First-principles data

[MS-B86bl] monoclinic Ti₂NbC (space group C2/m): average volume per atom = 14.3 Å³ per atom
[PET-OMat-S (machine-learned potential)] monoclinic Hf₄Si₃Ge (space group Pm): polycrystalline shear wave velocity = 2.835 km/s, Debye temperature (elastic) = 361.3 K
[PET-MAD-S 1.6 (machine-learned potential)] rhombohedral TiTaW₂Mo₄ (space group R-3m): lowest optical phonon frequency at Γ (imaginary shown as negative) = 112.0 cm^-1
[PET-OMat-S (machine-learned potential)] rhombohedral MgHfSe₃ (space group R-3): formation enthalpy = -1.24 eV atom⁻¹
[SevenNet-l3i5 (machine-learned potential)] orthorhombic Mg₃Mo₂WRh₆ (space group Cmmm): modulus of rigidity (Hill average) = 50.68 GPa, Young's modulus (Voigt–Reuss–Hill average) = 135.6 GPa, highest zone-center phonon frequency of the computed cell = 306.7 cm^-1, E_mix (ref. MgWRh₂ and MgMoRh₂, both P4/mmm) = -9.408 meV/atom, ν_VRH = 0.338, speed of sound (longitudinal, polycrystalline) = 4.642 km/s
[MACE-MPA-0 (machine-learned potential)] monoclinic ScNi₂B₂ (space group C2/c): formation enthalpy = -0.55 eV atom⁻¹
[WC] NiSi2 (space group Fm-3m), -1% biaxial strain in the (001) plane: density of states within about 0.2 eV of the Fermi energy = 0.295 states/eV per atom, Fermi velocity averaged over the Fermi surface = 6.510 10⁵ m/s
[DFT-r2SCAN] tetragonal HgHfPd (space group P4/nmm): lowest optical phonon frequency at Γ (imaginary shown as negative) = 50.28 cm^-1
[DFT-PBEsol] Mg3BN3 (space group P4/mmm): modulus of rigidity (Hill average) = 51.61 GPa, Young's modulus (Voigt–Reuss–Hill average) = 135.5 GPa, total energy with respect to the P63/mmc structure = 26.20 meV/atom, ν_VRH = 0.313, speed of sound (longitudinal, polycrystalline) = 8.227 km/s
[DFT-PBEsol] WZ InP, biaxially strained by -0.8% in the (11-20) plane (remark: without LO-TO splitting): maximum zone-center phonon frequency (no LO-TO splitting) = 333 cm^-1; vs observed: unstrained InP (zinc blende, F-43m): highest zone-centre phonon = 302 cm⁻¹ (confocal micro-Raman)
[SevenNet-0 (machine-learned potential)] SrTiGe (space group P4/nmm) (remark: doubtful: it relaxed to a cell whose proportions differ from the given one's by over 8%): average volume per atom = 29.4 Å³ per atom
[HSE03] CsCl-type RhIn (space group Pm-3m), -3% biaxial strain in the (001) plane (remark: without LO-TO splitting): maximum zone-center phonon frequency (no LO-TO splitting) = 184 cm^-1
[MACE-MPA-0 (machine-learned potential)] orthorhombic GaNbO₄ (space group Cmcm) (remark: without LO-TO splitting): maximum zone-center phonon frequency (no LO-TO splitting) = 849 cm^-1
[GAM] tetragonal Ta₄N₃ (space group I4/mmm): density of states within about 0.2 eV of the Fermi energy = 0.336 states/eV per atom
[optB88-vdW] rhombohedral KO₃At (space group R3c) (remark: doubtful: it includes the strain energy of another functional's geometry): formation enthalpy = -1.23 eV atom⁻¹
[r2SCAN+SOC] rutile VO2 (space group P42/mnm): density of states within about 0.2 eV of the Fermi energy = 0.442 states/eV per atom, maximum atom-resolved spin moment = 1.108 Bohr magnetons, magnitude of the largest atomic orbital magnetic moment = 0.021 Bohr magnetons